{"formula": "C4H4N8", "sg": "P2_1/c", "xc": "DD-r²SCANH", "bandgap difference (lowest direct − fundamental, DD-r2SCANH) [eV]": 0.00}
{"formula": "Sb3Te6Y", "sg": "P2_1/m", "case": "(10-2) surface", "xc": "DFT-r2SCAN", "surface energy per unit area [J/m2]": 0.13}
{"formula": "AuLa", "sg": "Pnma", "xc": "DFT-r2SCAN", "heat of formation [eV atom⁻¹]": -0.90}
{"formula": "CaCl10Sr4", "sg": "I4/m", "xc": "DFT-HSE06", "calculated bandgap [eV]": 6.63}
{"formula": "BeHg2Te3", "sg": "Cmc2_1", "xc": "DFT-r2SCAN", "volume per atom [Å^3/atom]": 30.4}
{"formula": "Bi2O10SeTe2", "sg": "C2/c", "xc": "r²SCAN+rVV10", "volume per atom [Å^3/atom]": 15.0, "expt.": "volume 14.83 Å³/atom (173 K, diffraction)"}
{"formula": "perovskite O3RbU", "xc": "DFT-r2SCAN", "volume per atom [Å^3/atom]": 16.3, "expt.": "volume 16.15 Å³/atom (diffraction)"}
{"formula": "MnFeAl4", "sg": "P4/mmm", "case": "double counting: fixed, kelvin: 600", "xc": "r²SCAN+DMFT at 600 K with a fixed double counting, paramagnetic", "DMFT spectral gap in the paramagnetic state [eV]": 0.0, "largest single-axis instantaneous local moment from dynamical mean-field theory [μB]": 2.16}
{"formula": "antifluorite Be2C", "xc": "AFQMC on cohesion (with the RPA's size correction)", "AFQMC cohesive energy [eV atom⁻¹]": 5.18, "correlation share of E_coh [%]": 26, "expt.": "cohesive energy 5.12 eV per atom (cubic, atomization energy from thermochemical data at 298 K)"}
{"formula": "Ba2O9Ti5", "sg": "P4/mmm", "xc": "DFT-r2SCAN", "heat of formation [eV atom⁻¹]": -3.14}
{"formula": "ScFe2Si2", "sg": "I4/mmm", "xc": "DFT-r2SCAN", "G-modulus [GPa]": 63, "modulus of elasticity [GPa]": 163}
{"formula": "BaF6Sn", "sg": "R-3m", "xc": "r²SCAN+rVV10", "mass density [g/cc]": 5.18, "decomposition energy (negative if stable) [meV atom⁻¹]": 10, "cohesive energy (E_coh) [eV atom⁻¹]": 4.79}
{"formula": "Fe9Ga", "sg": "P4/mmm", "xc": "DFT-r2SCAN", "max. atomic moment [μB]": 2.85, "Js [T]": 2.30, "Fermi-level spin polarization magnitude [%]": 48, "energy gain of the FM state over the most stable alternative spin configuration [meV per magnetic atom]": 9}
{"formula": "As2CdGeK", "sg": "P-1", "case": "(100) surface", "xc": "r²SCAN+rVV10", "surface energy per unit area [J/m2]": 0.37}
{"formula": "B2Mn2Sc", "sg": "I4/mmm", "xc": "DFT-r2SCAN", "heat of formation [eV atom⁻¹]": -0.49}
{"formula": "Ag2Al2Dy", "sg": "P4/nmm", "case": "(111) surface", "xc": "DFT-r2SCAN", "work function Φ [eV]": 4.01}